First-principles data

With r²SCAN+U, we obtain for CuTaO3 (space group C2/m) a formation energy per atom of -2.4 eV atom⁻¹.
Calculations on Ca4Cu3Al (space group Pmm2) with DFT (r2SCAN) yield a formation energy per atom of -0.1 eV atom⁻¹.
Calculations on Hf3AlN (space group Cmcm) with r²SCAN+rVV10 yield a formation energy per atom of -1.1 eV atom⁻¹.
With r²SCAN+rVV10, we obtain for Zr3TaSi2 (space group Fmm2) a formation energy per atom of -0.8 eV atom⁻¹.
Calculations on Ga24Si5CO48 (space group P2/m) with r²SCANh yield a formation energy per atom of -2.1 eV atom⁻¹.
Calculations on AuTa2S4 (space group Imm2) with DFT (r2SCAN) yield a formation energy per atom of -1.0 eV atom⁻¹.
Calculations on TaMnCo4 (space group F-43m) with DFT (r2SCAN) yield a formation energy per atom of -0.2 eV atom⁻¹.
With DFT (r2SCAN), we obtain for Sr2P2S6 (space group P21/c) a formation energy per atom of -1.3 eV atom⁻¹.
Calculations on U2Ir3Al (space group R-3m) with DFT (r2SCAN) yield a formation energy per atom of -0.8 eV atom⁻¹.
With DFT (r2SCAN), we obtain for chalcostibite copper antimony disulfide a formation energy per atom of -0.3 eV atom⁻¹. In the lab, CuSbS2 (Pnma) shows a formation enthalpy of -126.9 kJ/mol (powder, 298 K, EMF with a Cu+ solid electrolyte).
Calculations on RbCdGeAs2 (space group P-1) with DFT (r2SCAN) yield a formation energy per atom of -0.4 eV atom⁻¹.
With HSEsol, we obtain for CsGaP (space group Immm) a formation energy per atom of -0.4 eV atom⁻¹.
Calculations on Mg7In2 (space group P-31m) with DFT (r2SCAN) yield a formation energy per atom of -0.1 eV atom⁻¹.
With DFT (r2SCAN), we obtain for LiSnF5 (space group C2/c) a formation energy per atom of -2.8 eV atom⁻¹.
Calculations on V12CuGe3 (space group Pmmm) with DFT-PBEsol yield a formation energy per atom of -0.3 eV atom⁻¹.
With DFT (r2SCAN), we obtain for SrAg8Al4 (space group I4/mmm) a formation energy per atom of -0.1 eV atom⁻¹.
With MS2, we obtain for Sc2Zn3Ga3 (space group Pmmm) a formation energy per atom of -0.5 eV atom⁻¹.
With HSEsol, we obtain for LiSr4B3N6 (space group Im-3m) a formation energy per atom of -1.2 eV atom⁻¹.
Calculations on Lu3S4 (space group I4/mmm) with DFT (r2SCAN) yield a formation energy per atom of -2.2 eV atom⁻¹.
Calculations on Ca3La2Ag3TiF18 (space group P1) with PBE0 yield a formation energy per atom of -3.4 eV atom⁻¹.
With optB86b-vdW, we obtain for Sb2TeSe2 (space group R-3m) a formation energy per atom of -0.2 eV atom⁻¹.
With DFT-PBEsol, we obtain for Bi2O2Te (bismuth oxytelluride) (space group I4/mmm) a formation energy per atom of -0.9 eV atom⁻¹.
With DFT (r2SCAN), we obtain for Mg3RuO6 (space group R3) a formation energy per atom of -2.1 eV atom⁻¹.
Calculations on Co21Sn2B6 (space group Fm-3m) with DFT (r2SCAN) yield a formation energy per atom of -0.1 eV atom⁻¹.